At the LAK level, CuAu-ordered InGaP2 (space group P-4m2) shows a calculated lowest direct bandgap of 1.695 eV. In experiments on InGaP2 (alloy, F-43m), the band gap is 1.9 eV (295 K).
At the rev-vdW-DF2 level, ordered W$_{0.5}$Mo$_{0.5}$Te$_2$ (space group P$\bar{3}$m1, no. 164) (biaxially strained by +1.5% in the (0001) plane) shows a calculated lowest direct bandgap of 0.800 eV.
According to PBE0, O6 Si2 Sn1 (space group C222, no. 21) has a calculated lowest direct bandgap of 5.899 eV.
According to PBEsol, rock-salt magnesium sulfide ([001] axis strained uniaxially by -1.5%) has a calculated lowest direct bandgap of 3.747 eV.
According to HSE06, B1 N2 Sc1 (space group R3m, no. 160) has a calculated lowest direct bandgap of 3.955 eV.
At the PBE0@PBE level, Ba1 Mg1 Te4 (space group P2$_1$/c, no. 14) shows a calculated lowest direct bandgap of 2.365 eV.
At the HSE06 level, N5 Sc4 Y1 (space group I4/m, no. 87) shows a calculated lowest direct bandgap of 1.693 eV.
At the LDA level, Ag1 I6 K2 Sb1 (space group Fm$\bar{3}$m, no. 225) shows a calculated lowest direct bandgap of 1.175 eV.
At the PBE+rVV10L level, Ga5 In1 P6 (space group Cm, no. 8) shows a calculated lowest direct bandgap of 1.078 eV.
At the LDA level, zinc-blende indium phosphide (space group F$\bar{4}$3m, no. 216) shows a calculated lowest direct bandgap of 0.432 eV. When it is measured, the band gap is 1.34 eV (cubic, 293 K).
According to B3LYP, Al1 Cu2 Ga1 O4 (space group P$\bar{3}$m1, no. 164) ((10$\bar{1}$0) in-plane biaxial strain of +3.6%, no out-of-plane cell relaxation) has a calculated lowest direct bandgap of 4.060 eV.
According to HSE06@PBE, orthorhombic tridymite (silica) (space group C222$_1$, no. 20) (biaxially strained by -1% in the (001) plane) has a calculated lowest direct bandgap of 7.337 eV. Experiment gives unstrained SiO2 (P42/mnm) an optical gap of 8.75 eV (single crystal, 290 K, optical absorption threshold).